Computed values

crystal  symmetry  system  functional  remark  result  lab value
At₂Br  C2, monoclinic  2D form, 3 layers  rVV10  -  cleavage energy 0.32 J/m²  -
HfTaTi2Se8  C2/m  sheet, 2 layers  rev-vdW-DF2  -  work function 5.26 eV  -
coesite (SiO₂)  C2/c, monoclinic  magnesium-for-silicon substitution (site 2 of 2), 1 in 8  DFT-HSE06  -  substitution energy 7.19 eV  -
L12 Ni₃Ge  Pm3̄m, cubic  -  DFT-HSE06  doubtful: it includes the strain energy of another functional's geometry  energy of formation -0.25 eV per atom  formation enthalpy -117 kJ/mol, or -0.303 eV/atom
Y₃Ca₅S₈  R3̄m, rhombohedral  -  DFT (LDA)  -  density of states within about 0.4 eV of the Fermi level 0.269 states/eV per atom  -
AlCdCuS₃  Cm, monoclinic  neutral vacancy on the cadmium sublattice, 36-atom cell  DFT-PBEsol  doubtful: the moment doesn't fit the electron count, so bands are partly filled on this k-mesh  net spin moment of the cell 0.768 μB; largest spin moment on one atom 0.072 μB  -
ordered PbSe₀.₅Te₀.₅  R3m, rhombohedral  phosphorus-for-selenium substitution, 1 in 7  DFT-HSE06  -  calculated widest gap near the Fermi level 1.026 eV; calculated gap between filled and empty levels 0.000 eV  undoped PbSe0.5Te0.5 (alloy, Fm-3m): band gap 0.3 eV (300 K, optical gap)
Ga₄Co₃  R3̄m, rhombohedral  -  DFT-r2SCAN  -  volume 12.7 Å³ per atom  -